{"compound": "B2 RuAl", "space_group": "Pm-3m", "method": "DFT (PBE)", "compression modulus [GPa]": 203, "expt.": "bulk modulus 208 GPa (polycrystal, experimental column of Table 8)"}
{"compound": "In3 P2 Sb1", "space_group": "#119", "method": "DFT (PBE)", "lowest optical-branch frequency at the BZ center (negative for an imaginary mode) [cm-1]": 43.71}
{"compound": "Ge4 Si1 Sn1", "space_group": "#5", "system": "shear strain of +1.8% between the [100] and [010] directions", "method": "DFT (PBEsol)", "⟨dNN⟩ [angstrom]": 2.470, "minimum distance from Sn to its nearest neighbors [angstrom]": 2.609, "longest Sn bond length in the first coordination shell [angstrom]": 2.713}
{"compound": "ordered Cd0.8Hg0.2Te", "space_group": "#44", "method": "PET-OMat-S (machine-learned potential)", "lowest optical-branch frequency at the BZ center (negative for an imaginary mode) [cm-1]": 22.04}
{"compound": "Cd1 Mn1 Se2", "space_group": "#156", "method": "DFT-LDA", "magnetic moment [Bohr magnetons per atom]": 1.25}
{"compound": "S2 Te2 V1 W1", "space_group": "#187", "method": "r2SCAN meta-GGA", "magnetic moment [Bohr magnetons per atom]": 0.17}
{"compound": "ordered Ge0.5Si0.5O2", "space_group": "#65", "system": "at a pressure of 3 GPa", "method": "DFT (PBEsol)", "longest Si bond length in the first coordination shell [angstrom]": 1.795, "volumetric strain [%]": -1.121}
{"compound": "Hf3ZrS5Se3", "space_group": "Cm", "system": "-1% biaxial strain in the (100) plane", "method": "r2SCAN+D3(BJ)", "lattice constant a [angstrom]": 25.01, "b-axis lattice constant [angstrom]": 3.647, "lattice parameter c [angstrom]": 6.312, "calculated density [g/cc]": 6.094, "⟨dNN⟩ [angstrom]": 2.565, "minimum distance from Zr to its nearest neighbors [angstrom]": 2.547}